First-principles data

Compound, Symmetry, System, measured, Functional, Remark, Result
AlGa2NAs2, Imm2, -, -, SevenNet-l3i5 (machine-learned potential), -, lowest optical phonon frequency at Γ (imaginary shown as negative) 67.85 cm-1
LaGaSe2, R-3m, -, -, PET-OMat-S (machine-learned potential), -, ΔHf -1.31 eV/atom
Nb3B4, Immm, +1.5% shear strain between [010] and [001], -, r2SCAN meta-GGA, -, mean distance to the closest neighbouring atom 2.066 Å; minimum first-shell distance around B 1.809 Å; longest B–neighbour distance in the first coordination sphere 1.842 Å
K3NbS4, I-43m, on the lattice of Tl3NbS4, -, DD-r2SCANH+SOC, -, calculated Eg (direct) 4.123 eV
Nb2Ru, P-3m1, at 6 GPa, -, r2SCAN+D3(BJ), -, calculated VBM–CBM gap 0.00 eV
BePbZn2S4, I-42m, -, -, r2SCAN meta-GGA, -, ΔHf -0.83 eV/atom
Ba2AgMg, Amm2, -, -, HSE06 hybrid DFT, -, D(E) averaged from about 0.2 eV below to about 0.2 eV above EF 0.688 states/eV per atom; avg. Fermi velocity vF 3.982 10⁵ m/s; G_VRH 6.96 GPa; isotropic Young's modulus in the Voigt–Reuss–Hill (VRH) scheme 18.15 GPa; Poisson's ratio from the Hill-averaged bulk and shear moduli 0.305; vL (polycrystal) 2.476 km/s
CaSrSb, I4/mmm, -, -, DFT (PBEsol), without LO-TO splitting, highest Γ-point phonon frequency 182 cm-1
wolframite-type NiMoO4, -, -1.2% uniaxial strain along [100], -, DFT (PBEsol), not the ground state, lowest optical phonon frequency at Γ (imaginary shown as negative) 113.7 cm-1
ZnGeN2, I-42d, "+1% biaxial strain in the (001) plane, other dimensions held", unstrained ZnGeN2 (Pna21): band gap = 3.42 eV (powder), PBE0, -, calculated Eg (direct) 3.523 eV
W2Ir3Zn, P4/mmm, -, -, r2SCAN meta-GGA, -, D(E) averaged from about 0.2 eV below to about 0.2 eV above EF 0.431 states/eV per atom; ħω_p (directional average) 6.587 eV; ωp (basal plane) 7.059 eV; intraband plasma frequency ωp (E ∥ c) 5.521 eV; ρ × λ (directional average) 8.915 10⁻¹⁶ Ω m²; basal-plane ρλ 7.823 10⁻¹⁶ Ω m²
MnFeB2, Amm2, "+4.5% biaxial strain in the (001) plane, other dimensions held", -, HISS, -, calculated VBM–CBM gap 0.00 eV
Al5Ga, Cmmm, -, -, r2SCAN meta-GGA, -, D(E) averaged from about 0.2 eV below to about 0.2 eV above EF 0.381 states/eV per atom; ħω_p (directional average) 11.50 eV; ρ × λ (directional average) 5.688 10⁻¹⁶ Ω m²
Ti2Mo2N3, I4/mmm, -, -, HSE06 hybrid DFT, without LO-TO splitting, highest Γ-point phonon frequency 675 cm-1
CdSiPAs, I212121, -, -, WC, doubtful: it includes the strain energy of another functional's geometry, ΔHf -0.15 eV/atom
AlB2P3, P3m1, -, -, PET-MAD-S 1.6 (machine-learned potential), without LO-TO splitting, highest Γ-point phonon frequency 753 cm-1